Calculated properties

compound & space group & system & method & remark & computed band gap E$_g$ [eV] & experiment \\
\hline
Sc$_3$Sb$_2$Te & - & (010) slab, thickness ≈ 12 Å, indexed as {110} in the underlying cubic cell, As substituted for the outermost Sb & HSE03 & - & 0.00 & - \\
MoW$_2$Nb$_2$ & Fmm2, no. 42 & - & HISS & - & 0.00 & - \\
CuRhTi$_6$ & I4/mmm, no. 139 & - & r2SCAN+SOC & - & 0.00 & - \\
Pb$_2$AlZr$_5$(101) surface & I4/mcm, no. 140 & 9.9 Å slab & HSEsol & - & 0.00 & - \\
CdZn2HgS3Se & P1 & - & HSE06 & - & 1.82 & - \\
GdIr2Si2 & I4/mmm & (100) surface, 4.0 Å film & HSE06 & not the ground state & 0.00 & - \\
Al$_7$Ti$_3$(110) surface & C2/m, no. 12 & 15.0 Å slab & r2SCAN+rVV10 & - & 0.00 & - \\
Bi$_2$Te$_3$ & R3m, no. 160 & 2D sheet, 1-layer & HISS & - & 1.49 & Bi2Te3 (R-3m): band gap = 0.5 eV (film, 1 layer, In situ ARPES) \\